Computed values

[r²SCAN] UCo4Sn (F-43m), +0.5% uniaxial strain along [111]: density of states N(E) averaged over approximately EF ± 0.2 eV = 1.085 states/eV per atom, strain energy per atom = 0.217 meV/atom, stress along the uniaxial loading direction (positive for tension) = 1.005 GPa
[r²SCAN] In₄NSb₃ (Pmm2, #25): average volume per atom = 29 Å^3/atom
[GGA-PBEsol] SnCd₃Te₄ (Pm3̄m, #221), applied [110]–[001] shear of +0.75%: density of states N(E) averaged over approximately EF ± 0.2 eV = 0.209 states/eV per atom, strain energy per atom = 0.068 meV/atom, shear stress σs = 0.147 GPa
[rSCAN] ScYO₄ (Cm, #8), (001) biaxial strain, ε = +1%: hole effective mass (harmonic mean over directions) = 1.854 m_e
[PET-OMat-S (machine-learned potential)] Zr₃B₄ (Immm, #71): formation energy per atom = -0.8 eV per atom
[rVV10] C2H4Bi4 (Cc) (remark: without LO-TO splitting): highest Γ-point phonon frequency = 2900 cm-1
[r²SCAN] Pb4ZnS4Te (I4/m): D_calc = 7.251 g/cm^3, nearest-neighbor distance averaged over all atoms = 2.688 Å, length of lattice vector a = 9.430 Å, c = 5.923 Å, ⟨d⟩ from the Zn site to its 6 NNs = 2.718 Å
[r²SCAN] γ-zirconium monohydride, (001) biaxial strain, ε = +0.8%: length of lattice vector a = 3.279 Å, c = 4.925 Å, D_calc = 5.786 g/cm^3, nearest-neighbor distance averaged over all atoms = 2.050 Å, minimum distance from Zr to its nearest neighbors = 2.050 Å, distance from zirconium to the furthest atom in its first coordination sphere = 2.050 Å [expt.: unstrained ZrH (P42/mmc): a = 3.243, c = 4.948 Å (diffraction)]